Calculated properties

marcasite ferrous disulfide, [010] axis strained uniaxially by +1.2% by PBEsol => mean atomic volume 13.1 Å3/atom; vs lab value: unstrained FeS2 (Pnnm): volume 13.61 Å³/atom (diffraction)
Zr3TaC2 (#12) by OFR2 => mean atomic volume 16.1 Å3/atom
HgSnAs (#5) by r2SCAN => mean atomic volume 27.6 Å3/atom
scheelite calcium wolframate by r2SCAN => mean atomic volume 13.1 Å3/atom; vs lab value: volume 13.03 Å³/atom (diffraction)